DFT results

ThMg35B72 [P6/mmm] / r²SCAN / cell volume per atom: 9.7 Å³ per atom
RbGaH3 [P-62m] / r²SCAN / cell volume per atom: 19.8 Å³ per atom
calcium pyroarsenate (Ca2As2O7) [P21] / r²SCAN / cell volume per atom: 14.3 Å³ per atom
LiYO2 [Pnma] / r²SCAN / cell volume per atom: 12.4 Å³ per atom [expt.: LiYO2 (P21/c): volume = 12.87 Å³/atom (diffraction)]
NaY2S3 [Immm] / r²SCAN / cell volume per atom: 21.6 Å³ per atom
NaLiSrRuSi [P4/nmm] / r²SCAN / cell volume per atom: 26.7 Å³ per atom
IrPdSn2 [P-3m1] / r2SCAN+rVV10 / cell volume per atom: 19.6 Å³ per atom
LiHf8Ti16C16S12 [R3m] / r²SCAN / cell volume per atom: 13.6 Å³ per atom
K2TiGeSi2O9 [P21/m] / r2SCAN+U / cell volume per atom: 13.6 Å³ per atom
TiCu2P2 [P-3m1] / r²SCAN / cell volume per atom: 14.2 Å³ per atom
NaGdI4 [P2/m] / HSE / cell volume per atom: 43.4 Å³ per atom
Th3Be2GaSi4 [P-3m1] / r²SCAN / cell volume per atom: 19.7 Å³ per atom
Mg8Cd15Zn8PtO32 [C2/m] / r2SCANh / cell volume per atom: 11.2 Å³ per atom
SrAl2O4 [P21] / r²SCAN / cell volume per atom: 13.7 Å³ per atom [expt.: volume = 13.71 Å³/atom (diffraction)]
MgBeSe2 [I-42d] / r2SCAN+rVV10 / cell volume per atom: 21.1 Å³ per atom
Ti8C7 [Fm-3m] / r²SCAN / cell volume per atom: 10.8 Å³ per atom